DFT results

At the r2SCAN+rVV10 level, monoclinic lithium silver vanadium oxide (LiAg2VO4) (Pc, monoclinic) shows a calculated band gap of 1.91 eV.
According to HSE, tetragonal GeI2 (P41212, tetragonal) has a calculated band gap of 1.74 eV. As measured, GeI2 (P-3m1) has a band gap of 2.59 eV (optical measurement).
According to r²SCAN, spinel MnFe2O4 (Fd-3m, cubic) has a calculated band gap of 0.00 eV. As measured, MnFe2O4 (Fd-3m) has a band gap of 1.5 eV (nanostructure, 6 nm, diffuse reflectance).
According to r2SCAN+rVV10, rhombohedral Al(SeO3)Cl·6H2O (R3, rhombohedral) has a calculated band gap of 5.53 eV.
According to HSE, orthorhombic ZnGaSbTe (Pmn21, orthorhombic) has a calculated band gap of 1.49 eV.
At the r2SCAN+U+rVV10 level, rhombohedral bismuth nickel oxide (BiNiO3) (R3c, rhombohedral) shows a calculated band gap of 0.00 eV. As measured, BiNiO3 (triclinic distorted perovskite, P-1) has a band gap of 1.1 eV (powder, soft X-ray emission and absorption).
According to r2SCAN+rVV10, BaMo(PO4)2 (C2/m) has a calculated band gap of 0.67 eV.
At the r²SCAN level, L21 Co2NbSn shows a calculated band gap of 0.00 eV.